DFT results

cubic AgCr2S4 in Fd-3m by DFT-r2SCAN => heat of formation -0.8 eV/atom
monoclinic Cs2IrNa2O4 in C2/m by DFT-r2SCAN => heat of formation -1.4 eV/atom
Ce3Ni2B2N3 in I4/mmm by DFT-r2SCAN => heat of formation -1.2 eV/atom
orthorhombic NbPZr in Pnma by DFT-r2SCAN => heat of formation -1.2 eV/atom
Mn15O20Br6 in Fm-3m by r2SCAN+U => heat of formation -1.8 eV/atom
monoclinic AgO8RhS2 in C2/m by DFT-r2SCAN => heat of formation -1.2 eV/atom
monoclinic ClH2O2Tm in P21/m by r2SCAN+rVV10 => heat of formation -2.4 eV/atom
ZnInAlF6 in Imma by DFT-r2SCAN => heat of formation -3.0 eV/atom
monoclinic BBiS4Sn in P21 by r2SCAN+rVV10 => heat of formation -0.5 eV/atom
monoclinic Bi14O24S in Cm by DFT-r2SCAN => heat of formation -1.3 eV/atom
GdPdSb2 in P4/nmm by DFT-r2SCAN => heat of formation -0.9 eV/atom
orthorhombic BaMgP2Sr in Cmc21 by r2SCAN+rVV10 => heat of formation -1.2 eV/atom
triclinic FeO6Sr2Te in P-1 by r2SCAN+U => heat of formation -2.3 eV/atom
olivine-type AsLiNiO4 by r2SCAN+U => heat of formation -1.7 eV/atom
8H-Ba2CrO6Ta by r2SCAN+U => heat of formation -3.2 eV/atom
monoclinic AgO5PSn in C2/c by DFT-r2SCAN => heat of formation -1.8 eV/atom
monoclinic ordered Ba0.5Sr0.5As3 in Cm by r2SCAN+rVV10 => heat of formation -0.8 eV/atom
tetragonal B2Fe4MnSi in I4/mcm by DFT-r2SCAN => heat of formation -0.3 eV/atom
rock-salt SeTh by r2SCAN+rVV10 => heat of formation -1.7 eV/atom
SrIrTeO6 in P312 by DFT-r2SCAN => heat of formation -1.6 eV/atom
orthorhombic BaCuLaSTe2 in Cmcm by r2SCAN+rVV10 => heat of formation -1.7 eV/atom
orthorhombic O7RuSm3 in Amm2 by DFT-r2SCAN => heat of formation -3.0 eV/atom
β-Na2S2 by DFT-r2SCAN => heat of formation -1.0 eV/atom [experiment: formation enthalpy -1.03 eV/atom (powder, 298.15 K, experimental value quoted from the National Bureau of Standards tables)]
K2P2S6 in Immm by r2SCAN+rVV10 => heat of formation -0.8 eV/atom